Computed values

Formula  Space group  System  Functional  Remark  Highest zone-center phonon [cm⁻¹]  measured
ZrSn₃S₄Se₄  P3m1  -  PET-MAD-S 1.6+D3(BJ) (machine-learned potential)  without LO-TO splitting  352  -
rutile GeO2  P42/mnm  +2.25% shear strain between [110] and [001]  PBEsol  without LO-TO splitting  818  unstrained GeO2 (rutile-type, P42/mnm): highest zone-centre phonon = 873 cm⁻¹ (300 K, micro-Raman spectroscopy)
4H-Cu  -  -  PET-OMat-S (machine-learned potential)  without LO-TO splitting  246  -
Ag₃In  P3̄m1  -2.4% equibiaxial strain in (0001)  PBEsol  without LO-TO splitting  169  -
GaAs  R-3m  -  GFN1-xTB (tight binding)  without LO-TO splitting  265  GaAs (F-43m): highest zone-centre phonon = 269 cm⁻¹ (far-infrared ellipsometry)
MgS₂  R3̄m  -  PBEsol  without LO-TO splitting  508  -
cristobalite-type BPO₄  I4̄  -  r²SCAN  without LO-TO splitting  1128  -
Mg₂AsI  R3m  -1.5% equibiaxial strain in (0001)  PBEsol  without LO-TO splitting  349  -
rock-salt ZnO  Fm-3m  +1% biaxial strain in the (001) plane, other dimensions held  PBEsol  without LO-TO splitting  239  unstrained ZnO (P63mc): highest zone-centre phonon = 551.7 cm⁻¹ (single crystal, 10 K, inelastic neutron scattering)
Ru2FeSn  Fm-3m  -  SevenNet-l3i5 (machine-learned potential)  without LO-TO splitting  214  -
alpha-AgAlO₂  -  -  PBE  without LO-TO splitting  675  highest zone-centre phonon = 711 cm⁻¹ (3-layer polytype, powder, Raman)
Co₆MnO₈  R3̄m  -  MACE-MPA-0 (machine-learned potential)  doubtful; without LO-TO splitting  567  -
tetragonal LaOF  -  -  PBE  without LO-TO splitting  484  -
ScCl₃  R3̄  +4.5% equibiaxial strain in (0001)  LDA  without LO-TO splitting  343  -
2H-CuGaO₂  P6₃/mmc  +1.6% equibiaxial strain in (0001)  AM05  without LO-TO splitting  734  unstrained CuGaO2 (rhombohedral delafossite, R-3m): highest zone-centre phonon = 729 cm⁻¹ (Raman spectroscopy)
PbSi₇C₈  P3m1  at 10 GPa  PET-OMat-S (machine-learned potential)  without LO-TO splitting  942  -
HfPtS₂Se₂  Pm  shear strain of +2.25% between the [010] and [100] directions  PBE+D3(BJ)  without LO-TO splitting  327  -
ordered Si₂.₅Ge₀.₅C₂  I4̄  -0.5% equibiaxial strain in (001)  PET-OMAD-S+D3(BJ) (machine-learned potential)  without LO-TO splitting  793  -
Ge₂Sn₉C  P3m1  -  GFN1-xTB (tight binding)  without LO-TO splitting  544  -
B1 NaBr  -  (001) in-plane biaxial strain of +4.5%, no out-of-plane cell relaxation  PW91  without LO-TO splitting  131  NaBr (Fm-3m): highest zone-centre phonon = 135 cm⁻¹ (film, far-infrared transmission)
L12 AuCu₃  -  -  r²SCAN  without LO-TO splitting  221  -
MgPbB₄C₄  P2/m  -  SevenNet-0 (machine-learned potential)  without LO-TO splitting  1090  -
Al₃P₂As  P3m1  -  WC  without LO-TO splitting  434  -
Ge3S2Se  I4/mmm  -  SevenNet-0 (machine-learned potential)  without LO-TO splitting  154  -